[r2SCAN] RhAl3 (Cmcm): electron-phonon interaction constant lambda = 0.228, electron mean free path at 300 K = 16.82 nm
[r2SCAN] orthorhombic NiCu2 (Cmcm), on the lattice of Cu2Al: electron-phonon interaction constant lambda = 0.086, electron mean free path at 300 K = 28.89 nm
[PBEsol] orthorhombic WTa3 (Cmcm): electron-phonon interaction constant lambda = 0.575, electron mean free path at 300 K = 5.906 nm
[r2SCAN] alpha-ZrSi (Pnma): electron-phonon interaction constant lambda = 0.152, electron mean free path at 300 K = 16.55 nm
[PBEsol] tetragonal ordered Hf0.25Ti0.75 (P4/mmm) (remark: doubtful): electron-phonon interaction constant lambda = 1.621, electron mean free path at 300 K = 1.454 nm
[r2SCAN] TaMo2 (Cmcm): electron-phonon interaction constant lambda = 0.269, electron mean free path at 300 K = 16.01 nm
[PBEsol] orthorhombic TiSi2 (Cmcm), on the lattice of ZrSi2: electron-phonon interaction constant lambda = 0.217, electron mean free path at 300 K = 9.437 nm
[r2SCAN] Ti2Si (Immm), on the lattice of Ti2Ga: electron-phonon interaction constant lambda = 0.504, electron mean free path at 300 K = 3.730 nm
[PBEsol] orthorhombic InAu3 (Pmm2), on the lattice of Au3Ag: electron-phonon interaction constant lambda = 0.382, electron mean free path at 300 K = 14.06 nm
[r2SCAN] orthorhombic WNbAsP (Imm2): electron-phonon interaction constant lambda = 0.315, electron mean free path at 300 K = 8.151 nm
[r2SCAN] cubic Mo2WZr (Fm-3m): electron-phonon interaction constant lambda = 0.384, electron mean free path at 300 K = 9.433 nm
[PBEsol] TiCu2Ga (Fm-3m), on the lattice of TiCu2Al: electron-phonon interaction constant lambda = 0.331, electron mean free path at 300 K = 5.901 nm
[r2SCAN] cubic InPtTi6 (Pm-3): electron-phonon interaction constant lambda = 0.440, electron mean free path at 300 K = 2.800 nm
[r2SCAN] ZrAuCu2 (Pmm2), on the lattice of ZrAuAg2: electron-phonon interaction constant lambda = 0.822, electron mean free path at 300 K = 2.968 nm
[r2SCAN] PtRh2 (Cmcm): electron-phonon interaction constant lambda = 0.745, electron mean free path at 300 K = 2.896 nm
[r2SCAN] monoclinic AlZr2Si2 (C2/c): electron-phonon interaction constant lambda = 0.392, electron mean free path at 300 K = 6.234 nm
[r2SCAN] orthorhombic AlMgZr2 (Pmmm): electron-phonon interaction constant lambda = 0.401, electron mean free path at 300 K = 4.559 nm
[PBEsol] C15 CuBe2: electron-phonon interaction constant lambda = 0.172, electron mean free path at 300 K = 28.04 nm
[PBEsol] orthorhombic PtSi (Cmcm): electron-phonon interaction constant lambda = 0.210, electron mean free path at 300 K = 17.90 nm
[r2SCAN] Cu (Fm-3m), +5.4% shear strain between [001] and [110]: electron-phonon interaction constant lambda = 0.129, electron mean free path at 300 K = 39.96 nm; vs measured: unstrained Cu (Fm-3m): electron–phonon coupling constant 0.13 (average over Fermi surface)
[r2SCAN] orthorhombic AlGaLa (Amm2): electron-phonon interaction constant lambda = 0.524, electron mean free path at 300 K = 4.682 nm
[r2SCAN] cubic MoNb2Ti (F-43m): electron-phonon interaction constant lambda = 1.569, electron mean free path at 300 K = 1.733 nm; vs measured: MoNb2Ti (alloy, Im-3m): electron–phonon coupling constant 0.55 (by McMillan's formula, McMillan formula from Tc and Debye temperature)
[r2SCAN] orthorhombic MoTiSi (Fmmm), on the lattice of ZrMoSi (remark: doubtful): electron-phonon interaction constant lambda = 0.958, electron mean free path at 300 K = 1.468 nm
[PBEsol] rhombohedral Ga2NP (R3m), +1% uniaxial strain along [1-100] (remark: doubtful): electron-phonon interaction constant lambda = 0.153, electron mean free path at 300 K = 24.46 nm
[r2SCAN] orthorhombic Mo3NbTaTi (Cmm2): electron-phonon interaction constant lambda = 0.612, electron mean free path at 300 K = 5.678 nm
[PBEsol] cubic GaLu3N (Pm-3m), on the lattice of Sc3GaN: electron-phonon interaction constant lambda = 0.244, electron mean free path at 300 K = 10.36 nm
[r2SCAN] tetragonal Ni2YB2C (I4/mmm), +2.4% biaxial strain in the (100) plane: electron-phonon interaction constant lambda = 0.971, electron mean free path at 300 K = 3.245 nm
[r2SCAN] orthorhombic MoNbTa (Imma), on the lattice of ZrNbMo: electron-phonon interaction constant lambda = 0.335, electron mean free path at 300 K = 9.075 nm
[PBEsol] delafossite CoPdO2, +1.2% shear strain between [11-20] and [1-100]: electron-phonon interaction constant lambda = 0.053, electron mean free path at 300 K = 48.07 nm
[PBEsol] orthorhombic Cu3Li (Pmm2), on the lattice of PdCu3: electron-phonon interaction constant lambda = 0.252, electron mean free path at 300 K = 17.66 nm
[r2SCAN] PdNi3Si4 (Amm2), -2% biaxial strain in the (100) plane: electron-phonon interaction constant lambda = 0.257, electron mean free path at 300 K = 13.16 nm
[r2SCAN] cubic ordered Ba0.5Sr0.25Ca0.25 (F-43m) (remark: doubtful): electron-phonon interaction constant lambda = 0.189, electron mean free path at 300 K = 10.17 nm